First-principles data

We ran PBEsol+DMFT at 600 K with U = 7 eV, paramagnetic on Cr3SeCl7 (P3m1, #156) (u: 7.0, double counting: following, kelvin: 600) and found that its energy gap from paramagnetic DMFT is 1.7 eV, its largest long-lived local moment along one axis in paramagnetic DMFT is 3.1 μB and its largest DMFT instantaneous local moment m_inst along the spin quantisation axis is 3.32 μB. We ran DFT (r2SCAN) on KCa7 (Im-3m, #229) and found that its volume per atom is 45.5 Å³ per atom. We ran DFT (r2SCAN) on CoF3 (C2/c, #15) and found that its volume per atom is 12.0 Å³ per atom. Experimentally, CoF3 (R-3c) has a volume of 12.09 Å³/atom (diffraction). We ran DFT-PBE on Sr2MnPtO6 (I4/m) and found that its maximum local magnetic moment is 2.48 μB, its saturation magnetization is 0.00 T, its absolute spin polarisation at the Fermi level is 0.0 % and its min(E_non-FM) − EFM is -2 meV per magnetic atom.